[r2SCAN] rhombohedral Cd3Hg2S5 (R3m) (remark: doubtful: two programs disagree under PBEsol): lattice contribution to the c-axis thermal conductivity at room temperature = 0.816 W/(m K)
[HISS] cubic Pt2B (Fm-3m) (remark: doubtful: it includes the strain energy of another functional's geometry): structural energy difference relative to the Pnnm form = 73.27 meV atom⁻¹
[LDA] LuTaO4 (Cmc21): electron effective mass = 1.66 m₀
[MACE-MPA-0 (machine-learned potential)] orthorhombic ZnCd4SSe4 (Imm2) (remark: without LO-TO splitting): highest Γ-point phonon frequency = 256 cm⁻¹
[HSE06] rhombohedral SrPtGa2 (R-3m): E_form = -0.74 eV/atom
[r2SCAN] hexagonal Cu3Rh (P6_3/mmc): ρ = 10.04 g/cm3, mean nearest-neighbor separation = 2.558 angstrom, a-axis lattice constant = 5.175 angstrom, c lattice constant = 4.187 angstrom, ⟨d⟩ from the Rh site to its 12 NNs = 2.586 angstrom
[HSE06] tetragonal LaYPd2 (P4/mmm) (remark: doubtful: it includes the strain energy of another functional's geometry): E_form = -0.94 eV/atom
[rSCAN] PtAg3 (Pm-3m), +2% uniaxial strain along [001], other dimensions held: DOS within ~0.2 eV of E_F = 0.289 states/eV per atom, Fermi-surface average of v_F = 9.899 10⁵ m/s, strain energy = 2.973 meV atom⁻¹, uniaxial stress (tension positive) = 3.223 GPa
[r2SCAN] monoclinic Rb2Ra2SO2 (C2/m): electron effective mass = 0.40 m₀
[optB88-vdW] Sr2Mg4Pt2SnPb (Amm2): DOS within ~0.4 eV of E_F = 0.578 states/eV per atom
[CAM-B3LYP] tetragonal MnBeZn2O4 (I-42m), -1.6% axial strain in the [110] direction: magnetization M = 0.62 μB per atom
[r2SCAN] tetragonal Sc5Co4Ni (P4/mmm): DOS within ~0.2 eV of E_F = 0.384 states/eV per atom, spin polarisation near the Fermi level = 27.79 %, largest on-site spin moment = 1.137 μB
[r2SCAN] LiAlI4 (I-4): static dielectric constant ε_0 = 4.5
[r2SCAN] wurtzite CdTe: lowest optical phonon frequency at Γ (imaginary shown as negative) = 28.33 cm⁻¹
[r2SCAN] triclinic Ta3NbAs4O4 (P1): volume per atom = 15.6 Å^3/atom
[r2SCAN] orthorhombic Cs2PdSe2 (Immm): a-axis lattice constant = 3.861 angstrom, lattice parameter b = 7.893 angstrom, c lattice constant = 10.72 angstrom, ρ = 5.388 g/cm3, mean nearest-neighbor separation = 2.976 angstrom
[r2SCAN] PtZn2Al (P63/mmc): volume per atom = 15.4 Å^3/atom
[PBEsol] hexagonal HfV2B6 (P6/mmm): room-temperature resistivity = 9.8 uOhm cm
[PBEsol] hexagonal TaNiP (P-6m2) (remark: doubtful): phonon-limited basal-plane resistivity at room temperature = 51.66 uOhm cm, ρ_ph(300 K) along c = 50.42 uOhm cm, electron-phonon coupling strength λ = 0.183, electronic mean free path at room temperature = 14.38 nm
[r2SCAN] tetragonal ZrTiAg (P4/mmm), using the ZrTiCu cell parameters: DOS within ~0.2 eV of E_F = 0.495 states/eV per atom, free-carrier plasma energy averaged over all directions = 3.298 eV, ab-plane unscreened plasma frequency = 3.407 eV, intraband plasma energy for polarisation parallel to the c axis = 3.068 eV, ρ_0λ averaged over transport directions = 19.31 10⁻¹⁶ Ω m², ρ_0λ within the basal plane = 18.10 10⁻¹⁶ Ω m²
[r2SCAN] Al2HfO5 (C2/c): volume per atom = 10.1 Å^3/atom
[r2SCAN] orthorhombic Ta2O5 (Cmmm), shear strain of +2.4% between the [100] and [010] directions (remark: without LO-TO splitting): highest Γ-point phonon frequency = 860 cm⁻¹
[PET-OMAD-S (machine-learned potential)] tetragonal LiCaBN2 (I-4m2): E_form = -1.03 eV/atom
[r2SCAN] BaHfAs2O8 (C2/m): E_form = -2.47 eV/atom
[PBEsol] MnInAl (P42/mmc) (remark: not the ground state): magnetization M = 0.52 μB per atom
[DSH] NiAs-type MgSe (P63/mmc): computed energy gap = 3.77 eV; vs experiment: MgSe (zincblende, F-43m): band gap = 4.0 eV
[PET-OMat-S (machine-learned potential)] hexagonal La2AuSi3 (P-6m2): incompressibility = 83 GPa
[PBEsol] Li4BaSb2 (R-3m), on the lattice of Li4BaAs2: mean nearest-neighbor separation = 2.728 angstrom, ⟨d⟩ from the Sb site to its 7 NNs = 2.702 angstrom
[r2SCAN] TaTiHf3NbSi4 (Pm): E_form = -0.82 eV/atom
[PET-OMat-S (machine-learned potential)] Pd4Zn3Al (I4/mmm): E_form = -0.65 eV/atom
[HSE06] orthorhombic Cd2Zn2SSe3 (Amm2): E_form = -0.82 eV/atom
[HSE06] wurtzite InP, shear strain of +1.5% between the [11-20] and [0001] directions: computed smallest direct gap = 1.421 eV, strain energy = 0.532 meV atom⁻¹, τ = 0.442 GPa; vs experiment: InP (P63mc): band gap = 1.42 eV (nanostructure, 300 K, photoluminescence)